{"formula": "Al₃Ga₄As₆Sb", "sg": "Cm, no. 8", "case": "neutral Al vacancy (V_Al) (site 1 of 3), 56-atom cell", "xc": "HSE06 hybrid DFT", "remark": "doubtful", "calculated max. energy gap near E_F [eV]": 0.608}
{"formula": "InZnBa", "sg": "C2/m, no. 12", "case": "neutral Zn self-interstitial (Znᵢ), 24-atom cell, from the pure elements", "xc": "HSE06 hybrid DFT", "remark": "doubtful: it includes the strain energy of another functional's geometry", "formation energy E_f [eV]": 0.84}
{"formula": "CaZnSi", "sg": "P63/mmc", "case": "neutral Zn vacancy, 54-atom cell", "xc": "HSE12", "electronic density of states near the Fermi level (within about 0.4 eV) [states/eV per atom]": 0.091}
{"formula": "Ir₈Ru₂Fe", "sg": "Cm, no. 8", "xc": "MACE-MPA-0 (machine-learned potential)", "remark": "not the ground state", "arithmetic mean of the Voigt and Reuss shear moduli [GPa]": 220.4, "isotropic Young's modulus in the Voigt–Reuss–Hill (VRH) scheme [GPa]": 554.2, "maximum zone-centre phonon frequency ω_max of the modelled cell [cm⁻¹]": 200.3, "alloy formation enthalpy from the C2/m parent compounds Fe₃Ir₈ and Ru₃Ir₈ [meV atom⁻¹]": 1.741, "ν_H": 0.257, "speed of sound (longitudinal, polycrystalline) [km/s]": 5.938}
{"formula": "(100)-oriented CuRhZrSi₂ surface", "sg": "I4̄m2, no. 119", "case": "3.7 Å film", "xc": "HSE06 hybrid DFT", "electronic density of states near the Fermi level (within about 0.2 eV) [states/eV per atom]": 0.453}
{"formula": "VAgCs₂S₄", "sg": "Fddd, no. 70", "observed": "volume = 30.87 Å³/atom (diffraction)", "xc": "GGA-PBEsol", "atomic volume [Å³ per atom]": 29.9}
{"formula": "SnAu₃Sb₂", "sg": "Fmmm, no. 69", "xc": "r2SCAN meta-GGA", "atomic volume [Å³ per atom]": 23.2}
{"formula": "(110)-oriented MnP-type PdGe surface", "case": "6.1 Å film", "xc": "HSE06 hybrid DFT", "remark": "doubtful: it includes the strain energy of another functional's geometry", "γ_surf [J/m²]": 1.26}
{"formula": "(112̄0)-oriented NiCoFe₂ surface", "sg": "R3m, no. 160", "case": "7.4 Å film", "xc": "HISS", "remark": "doubtful: the cells may differ in a second way, such as a distortion that only some of them made, so their differences needn't come from the stated change", "work function [eV]": 3.84}
{"formula": "(101̄0)-oriented InCu surface", "sg": "P6/mmm, no. 191", "case": "6.1 Å film", "xc": "WC", "remark": "doubtful: it includes the strain energy of another functional's geometry", "γ_surf [J/m²]": 1.19}
{"formula": "Cu₃Ag₇", "sg": "P4mm, no. 99", "xc": "EAM (force field)", "C44 [GPa]": 51.99, "ν_H": 0.370, "speed of sound (longitudinal, polycrystalline) [km/s]": 3.930, "shear sound speed (polycrystalline) [km/s]": 1.785, "Θ_D (elastic) [K]": 239.0}
{"formula": "PtLaSb", "sg": "P6₃mc, no. 186", "case": "neutral La self-interstitial (Laᵢ), 24-atom cell, from the pure elements", "xc": "PET-MAD-S 1.6 (machine-learned potential)", "formation energy E_f [eV]": 1.71}
{"formula": "Ca4IrO6", "sg": "R-3c", "case": "Zr substituting for Ca (6-fold site), 1 in 16", "xc": "LAK", "calculated max. energy gap near E_F [eV]": 2.783, "calculated E_LUMO − E_HOMO [eV]": 0.000}
{"formula": "(100)-oriented CuRbO₂ surface", "sg": "C2/c, no. 15", "case": "6.4 Å film", "xc": "HSE06 hybrid DFT", "ionization potential (IP) [eV]": 4.01}
{"formula": "(101̄1)-oriented Ni₂H surface", "sg": "P3̄m1, no. 164", "case": "9.6 Å film", "xc": "HSE12s", "electronic density of states near the Fermi level (within about 0.2 eV) [states/eV per atom]": 0.147, "spin polarization near the Fermi level [%]": -8.53, "highest spin magnetic moment among all atomic sites [μB]": 0.978}
{"formula": "ordered Sr₀.₂Ca₀.₈S", "sg": "C2/m, no. 12", "xc": "mTASK", "hole eff. mass (directional harmonic avg.) [m0]": 0.624}
{"formula": "ordered In₀.₂Al₀.₈As₀.₄Sb₀.₆", "sg": "Cm, no. 8", "xc": "HSE06 hybrid DFT", "formation enthalpy [eV/atom]": -0.37}
{"formula": "FeTi2Si2", "sg": "C2/m", "case": "(010) surface, 3.7 Å film", "xc": "GGA-PBEsol", "work function [eV]": 4.55}
{"formula": "CaNiCuSi2", "sg": "I-4m2", "case": "neutral Ca vacancy, 25-atom cell", "xc": "GGA-PBEsol", "electronic density of states near the Fermi level (within about 0.4 eV) [states/eV per atom]": 0.502}
{"formula": "NiFeAs", "sg": "P31m, no. 157", "case": "neutral Fe vacancy (V_Fe), 27-atom cell", "xc": "BEEF-vdW", "remark": "not the ground state", "electronic density of states near the Fermi level (within about 0.4 eV) [states/eV per atom]": 0.793, "spin polarization near the Fermi level [%]": -33.35, "total spin moment m_s of the cell [μB]": 18.88, "highest spin magnetic moment among all atomic sites [μB]": 2.559}
{"formula": "AlMo₄W₂Ti", "sg": "R3̄m, no. 166", "case": "neutral Ti vacancy (V_Ti), 32-atom cell, from the pure elements", "xc": "r2SCAN+rVV10+SOC", "formation energy E_f [eV]": 4.15}
{"formula": "ordered Cd₀.₅Zn₀.₅O", "sg": "P2, no. 3", "case": "In dopant on a Cd site (In_Cd) (site 2 of 2), 1 in 6", "xc": "LAK", "remark": "doubtful: it includes the strain energy of another functional's geometry", "substitution energy [eV]": -0.57}
{"formula": "NiPtAg4Cu10", "sg": "Pm", "xc": "BLYP", "remark": "doubtful: it includes the strain energy of another functional's geometry", "alloy formation enthalpy from the R3m parent compounds NiAg₂Cu₅ and PtAg₂Cu₅ [meV atom⁻¹]": -9.111}
{"formula": "ordered FeSi₀.₂₅Ge₀.₇₅", "sg": "R3, no. 146", "xc": "HSE06 hybrid DFT", "calculated band gap [eV]": 0.00}